Calculated properties

rhombohedral Ta2VMo2 in No. 166
functional: PBEsol
formation energy: -0.09 eV atom⁻¹

LiBO2 in I-42d
functional: r²SCAN+D4
cell volume per atom: 7.1 Å³/atom
experiment: LiBO2 (P21/c): volume = 9.26 Å³/atom (diffraction)

monoclinic Cd3Sn3Se2Te4 in No. 12
functional: r2SCAN
lowest ω_opt(Γ) (< 0 if imaginary): -41.50 1/cm

BaYIn2 in P4/mmm
functional: PBEsol
mean density of states in a window of roughly ±0.2 eV centred on EF: 0.693 states/eV per atom
avg. Fermi velocity vF: 4.202 10⁵ m/s
G_Hill: 19.44 GPa
Young's modulus (Voigt–Reuss–Hill average): 50.42 GPa
elastic stiffness coefficient c11: 48.94 GPa
elastic stiffness coefficient c12: 40.33 GPa

monoclinic GaAl2As2Sb in No. 6
functional: PBEsol
lowest ω_opt(Γ) (< 0 if imaginary): 42.80 1/cm

tetragonal MgYZn2Ga in No. 119
functional: PBEsol
elastic stiffness coefficient c33: 113.5 GPa
elastic stiffness coefficient c44: 46.60 GPa
Poisson's ratio νH in the Hill approximation: 0.276
polycrystalline longitudinal elastic wave velocity vl: 4.738 km/s
speed of sound (shear waves, polycrystal): 2.636 km/s
Debye temperature from elastic constants: 329.0 K

monoclinic Sr2Tl3GaP4 in No. 8
functional: r2SCAN
highest Gamma-point phonon wavenumber of the calculated cell: 292.9 1/cm
formation energy referenced to the R-3m phases of SrGa2P2 and SrTl2P2: 10.72 meV atom⁻¹

tetragonal Mg3GaN3 in No. 123
functional: HSE06
formation energy: -0.41 eV atom⁻¹

orthorhombic CdHg3S2Te2 in No. 38
functional: r2SCAN
formation energy: -0.30 eV atom⁻¹

MgCdSi2As4 in I-4
functional: PET-MAD-S 1.6 (machine-learned potential)
G_Hill: 32.50 GPa
Young's modulus (Voigt–Reuss–Hill average): 82.94 GPa
elastic stiffness coefficient c11: 96.80 GPa
elastic stiffness coefficient c12: 45.65 GPa
elastic stiffness coefficient c13: 48.97 GPa
elastic stiffness coefficient c33: 77.33 GPa

cubic In2MnZnF6 in No. 225, (110) biaxial strain, ε = +1%
functional: MACE-MPA-0 (machine-learned potential)
strain-induced change in total energy: 1.011 meV atom⁻¹
average in-plane stress (σxx + σyy)/2 (tensile > 0): 1.024 GPa

La2NiZnC in P4/mmm
functional: PBEsol
formation energy: -0.23 eV atom⁻¹

rhombohedral CaSrBiAsO6 in No. 146
functional: HSE06
density: 6.377 g cm⁻³
average nearest-neighbour interatomic distance: 2.008 Å
cell parameter a: 5.797 Å
unit-cell parameter c: 13.63 Å
mean Ca-site bond distance (CN = 9): 2.692 Å

Au2Al2STeSe2 in C2
functional: PET-MAD-S 1.6 (machine-learned potential)
formation energy: -0.56 eV atom⁻¹

rhombohedral Mg4ZnS3Se2 in No. 160, (0001) biaxial strain, ε = +1%
functional: PET-OMat-S (machine-learned potential)
strain-induced change in total energy: 1.433 meV atom⁻¹
average in-plane stress (σxx + σyy)/2 (tensile > 0): 0.953 GPa

Mg4ZnO5 in Immm, at 4 GPa
functional: PBEsol
remark: without LO-TO splitting
highest optical phonon frequency at Γ: 624 1/cm

Ir4P4Te3S in R3, +3% biaxial strain in the (0001) plane
functional: MACE-MPA-0 (machine-learned potential)
lowest ω_opt(Γ) (< 0 if imaginary): 93.52 1/cm

tetragonal SrZn2GaSi in No. 107, uniaxial strain ∥ [100]: +2.4%
functional: MS0
cell volume per atom: 19.7 Å³/atom

ScSbS2 in P1, on the lattice of ScBiS2
functional: HSE06
computed band gap Eg: 1.72 eV

Mg2Hf2Pd in I4/mmm
functional: SCAN
remark: doubtful: it includes the strain energy of another functional's geometry
formation energy: -0.17 eV atom⁻¹

hexagonal Ca3Ag in No. 187
functional: MACE-MPA-0 (machine-learned potential)
cell volume per atom: 36.4 Å³/atom

ScGaBi2S6 in Pm
functional: WC
electron band mass: 0.44 m_0

orthorhombic LaWN3 (lanthanum tungsten nitride) in No. 26
functional: r2SCAN
lowest ω_opt(Γ) (< 0 if imaginary): -63.17 1/cm
average electronic part of the relative permittivity: 11.23
n_avg (long-wavelength limit, mean over directions): 3.352

cubic Ba2AuP in No. 225, (111) biaxial strain, ε = -0.75%
functional: r2SCAN
remark: without LO-TO splitting
highest optical phonon frequency at Γ: 146 1/cm

monoclinic Cd2HgS2Se in No. 8
functional: r2SCAN
cell volume per atom: 26.7 Å³/atom

triclinic Cu2GaBTeSe3 in No. 1
functional: SCAN
remark: doubtful: it includes the strain energy of another functional's geometry
formation energy referenced to the I-4 phases of Cu2GaBSe4 and Cu2GaBTe4: 15.81 meV atom⁻¹

PdNiSi4 in R-3m
functional: HSE06
formation energy: -0.26 eV atom⁻¹

trigonal MgSnSeO6 in No. 149
functional: SevenNet-l3i5 (machine-learned potential)
remark: without LO-TO splitting
highest optical phonon frequency at Γ: 640 1/cm

BaTe in Pm-3m, at 3 GPa
functional: WC
cell volume per atom: 33.9 Å³/atom
experiment: BaTe (Fm-3m) at ambient pressure: volume = 42.62 Å³/atom (diffraction)

monoclinic Ga5N2PAs2 in No. 8
functional: HISS+SOC
cell volume per atom: 16.7 Å³/atom

cubic TiPdZn2 in No. 216
functional: SCAN+rVV10
formation energy: -0.47 eV atom⁻¹

RbLi5H4At2 in C222
functional: optB88-vdW
formation energy: -0.63 eV atom⁻¹